Simulation summary

compound; space group; case; measured; theory; remark; result
NbVGe2Sb2; #99; Nb-site Zr, 1 in 4; -; HSE06; -; density of states within about 0.4 eV of the Fermi level 0.234 states/eV per atom
PtCuAl6; #47; -; -; MS2; doubtful; density of states within about 0.4 eV of the Fermi level 0.365 states/eV per atom
Y2Pd3RhGe4; C222; In substituting for Pd (4-fold site), 1 in 9; -; r2SCAN; -; "lattice constant a 5.800 Å; lattice constant b 5.838 Å; lattice constant c 10.81 Å; mean distance from the doped site to its 4 nearest neighbours 2.651 Å; change in volume per atom 1.644 %"
lead monoxide; #62; freestanding sheet, 4 layers; -; rev-vdW-DF2; -; electron affinity 2.94 eV
Sc2CoSi2(010) surface; #12; 5.9 Å film; -; r2SCAN; -; work function 4.01 eV
Bi2OS2; #129; S-site Te (4-fold site), 12.5% Te; undoped Bi2OS2 (tetragonal layered, CeOBiS2 type, P4/nmm): band gap = 0.99 eV (powder, diffuse reflectance); r2SCAN+D3(BJ); doubtful; "theoretical widest gap near the Fermi level 0.821 eV; theoretical gap between filled and empty levels 0.821 eV"
ordered Si0.5Ge0.5S2; #4; -; -; HSEsol; -; theoretical band gap 3.55 eV
Hf3Ge2; P4/mbm; Cd substituting for Ge, 1 in 12; -; r2SCAN; -; substitution energy 2.45 eV
AIS(100) surface; #31; 4.1 Å film; -; r2SCAN; -; "mean distance to the nearest neighbour 2.398 Å; distance between the film's outermost nuclei 3.086 Å; shortest distance between two atoms 2.374 Å"
YCuF6; #148; neutral Y-on-Cu antisite defect, 32-atom cell; -; DD-PBE0; doubtful; theoretical widest gap near the Fermi level 5.783 eV
Y2Pd2In(100) surface; #127; 7.7 Å film; -; PET-OMAD-S (machine-learned potential); -; surface energy 1.29 J/m²
TiIrCuAl; #216; Ir-site Co, 1 in 8; -; PBEsol; -; density of states within about 0.4 eV of the Fermi level 0.656 states/eV per atom